Simulation summary

1T-LiTiS2 (space group P-3m1) | r²SCAN | average DOS within approximately ±0.2 eV of the Fermi level: 0.489 states/eV per atom | mean magnitude of the group velocity on the Fermi surface: 3.862 10⁵ m/s
RuNiSi₄ (space group P4/mmm, no. 123), substitutional Pd impurity at the Ru site, 1 in 4 | GGA-PBE | substitution energy E_sub: 0.09 eV
MnBiInTe₄ (space group R3m, no. 160), isolated sheet, 1 layer | PBE+D3(BJ) | net magnetization: 0.70 μ_B/atom
Cd3Br4Cl2 (space group P-1), sheet, 1 layer | r2SCAN+D3(BJ) | electron affinity: 3.62 eV
AgCuAl3 (space group P3m1) | GGA-PBE | average DOS within approximately ±0.2 eV of the Fermi level: 0.294 states/eV per atom
WMo (space group Cmmm, no. 65), (010) facet, 9.0 Å film | EAM (force field) | surface formation energy: 2.36 J/m^2
omega-phase Ti, (11-20) facet, 9.0 Å film | GGA-PBEsol | WF: 4.47 eV [lab value: Ti (P63/mmc): work function 4.33 eV (clean surface in vacuum)]
Ga4TeSe3 (space group P3m1), Al substituting for Ga (site 2 of 4), 1 in 16 | PBE+D3(BJ) | substitution energy E_sub: 0.02 eV
InGaN₂ (space group Cm, no. 8), (010) facet, 10.1 Å film | HSE06@PBE | calculated Eg (direct): 1.833 eV [lab value: In0.5Ga0.5N (alloy, wurtzite, P63mc): band gap 1.75 eV (film, 295 K, optical absorption)]
MoPb2 (space group P6222) | EAM (force field) | V/N: 25.5 Å^3/atom
zinc-blende InSb (space group F-43m), (110) surface, 11.7 Å film | GGA-PBE | surface formation energy: 0.36 J/m^2
HfZr₂N₃ (space group P-3m1, no. 164), (10-10) facet, 11.2 Å film | GGA-PBE | surface formation energy: 2.38 J/m^2